Formula  Space group  System  Functional  Remark  Result  measured
monoclinic HgHfCl4  C2/c  -  optB86b-vdW  -  net moment 0.00 μB per atom  -
rhombohedral Cs3RbAgI3  R-3m  no spin  r2SCAN+rVV10  -  volume 44.6 Å³ per atom  -
RbYO2  P63/mmc  -  a calculation of effective masses (r2SCAN on HSE06's structure, without spin-orbit coupling)  -  mean hole mass 3.95 mₑ; density-of-states mass of the electrons 1.43 mₑ; electron mass in the lightest direction 0.63 mₑ; electron mass in the heaviest direction 0.68 mₑ; electrons' distance to the next band at their edge 0.95 eV; density-of-states mass of the holes 11.47 mₑ  -
orthorhombic Bi2SiO5  Cmc2_1  -  r²SCAN  -  density 7.82 g/cm³; energy above competing phases 11 meV/atom; cohesive energy 4.91 eV/atom  -
B2 NbRu  Pm-3m  -  r²SCAN  -  volume 15.8 Å³ per atom  volume = 16.14 Å³/atom (diffraction)
cubic Sc5Al3O12  Ia-3d  -  r²SCAN  -  static permittivity 38.6  -
Ti2InB2  P-6m2  -  r²SCAN  -  volume 13.0 Å³ per atom  -
cubic ScRu2Al  Fm-3m  -  linear response in r2SCAN  -  electron-phonon coupling λ 0.58  -
rhombohedral UMoO6  R3  -  r2SCAN+rVV10  without LO-TO splitting  top optical phonon 909 cm⁻¹  -
tetragonal Rh3ZnAl2  P4/mmm  -  r²SCAN  -  calculated band gap 0.00 eV  -
tetragonal CdIn2  I4/mmm  -  r²SCAN  -  net moment 0.00 μB per atom  -
Cs2AgGaF6  P-3m1  -  r2SCAN+rVV10  -  energy of formation -2.74 eV per atom  -